How well do first-principles methods describe C4H5N3S (P-1)?

### Volume
| source | value | notes |
|---|---|---|
| rVV10 | 10.48 Å³/atom | calculated |
| r2SCAN+rVV10 | 10.34 Å³/atom | calculated |
| r2SCAN+D3(BJ) | 10.45 Å³/atom | calculated |
| HSE06+D3(BJ) | 10.7 Å³/atom | calculated |
| measured | 10.78 Å³/atom | 113 K, diffraction |